{"formula": "Ag3Cu2PdSn2", "sg": "R3m", "xc": "MACE-MPA-0 (machine-learned potential)", "remark": "without LO-TO splitting", "ω_max(Γ) [cm^-1]": 155}
{"formula": "C₂GePb₃", "sg": "I4̄m2", "xc": "PET-OMAD-S (machine-learned potential)", "elastic modulus C44 [GPa]": 35.39, "ν (Hill average)": 0.311, "speed of sound (longitudinal, polycrystalline) [km/s]": 3.353, "speed of sound (shear waves, polycrystal) [km/s]": 1.755, "elastic Debye temperature θD [K]": 207.8}
{"formula": "FeB2", "sg": "P6/mmm", "case": "+2.4% uniaxial strain along [0001]", "xc": "DFT (PBEsol)", "computed energy band gap [eV]": 0.00}
{"formula": "hexagonal B₂Re", "case": "[11̄00] axis strained uniaxially by +1%", "xc": "DFT (PBEsol)", "average lateral strain [%]": -0.167}
{"formula": "BaBiClO₂", "sg": "Cmcm", "case": "(001) biaxial strain, ε = +2%", "xc": "HSEsol", "computed smallest valence-to-conduction band gap at the same k-point [eV]": 4.410, "lab value": "unstrained BaBiClO2 (Cmcm): band gap = 3.71 eV (powder, UV-vis diffuse reflectance)"}
{"formula": "HfS₆TaV", "sg": "P3m1", "xc": "PBE+D3(BJ)", "unit-cell parameter a [Å]": 3.395, "unit-cell edge length c [Å]": 16.95, "ρ [g/cm³]": 5.918, "average nearest-neighbour interatomic distance [Å]": 2.453, "shortest center-to-vertex distance in the V coordination polyhedron [Å]": 2.385, "longest V bond length in the first coordination shell [Å]": 2.389}
{"formula": "BiS₂", "sg": "C2/m", "case": "[100] axis strained uniaxially by -0.8%", "xc": "MACE-MPA-0+D3(BJ) (machine-learned potential)", "E_strain [meV/atom]": 0.309, "uniaxial tensile stress (negative in compression) [GPa]": -0.534}
{"formula": "HfSi₂Ti", "sg": "P2₁/m", "case": "(001) biaxial strain, ε = +1.6%", "xc": "DFT (PBEsol)", "D(E) averaged from about 0.2 eV below to about 0.2 eV above EF [states/eV per atom]": 0.277, "E_strain [meV/atom]": 6.906, "avg. in-plane stress (+ = tension) [GPa]": 4.440}
{"formula": "AlAs₄Ga₆P₃", "sg": "R3m", "case": "(0001) biaxial strain, ε = +2%", "xc": "GFN1-xTB (tight binding)", "E_strain [meV/atom]": 7.323, "avg. in-plane stress (+ = tension) [GPa]": 2.467}
{"formula": "NbS₇SeW₃", "sg": "Pm", "xc": "rVV10", "computed energy band gap [eV]": 0.00}
{"formula": "Co₂Fe₂Ni₃Pt", "sg": "Pmm2", "case": "[100] axis strained uniaxially by -1.6%", "xc": "EAM (force field)", "E_strain [meV/atom]": 0.631, "uniaxial tensile stress (negative in compression) [GPa]": -1.016}
{"formula": "W2Se3S", "sg": "Cm", "case": "+0.8% biaxial strain in the (001) plane", "xc": "GFN1-xTB (tight binding)", "V/N [Å³/atom]": 18.5}
{"formula": "La₂LiO₆Ta", "sg": "P2₁/c", "case": "(001) biaxial strain, ε = +1%", "xc": "DFT (PBEsol)", "V/N [Å³/atom]": 12.8}
{"formula": "O₆SiSnZn₂", "sg": "R3", "xc": "PBE+D3(BJ)", "computed smallest valence-to-conduction band gap at the same k-point [eV]": 1.833}
{"formula": "Ag₅Au₃Sn₈", "sg": "Pm", "xc": "MACE-MPA-0 (machine-learned potential)", "incompressibility [GPa]": 56}
{"formula": "ReSe₃TaTe", "sg": "P3m1", "xc": "DFT (PBE)", "D(E) averaged from about 0.2 eV below to about 0.2 eV above EF [states/eV per atom]": 0.807, "maximum local spin moment [μ_B]": 0.000}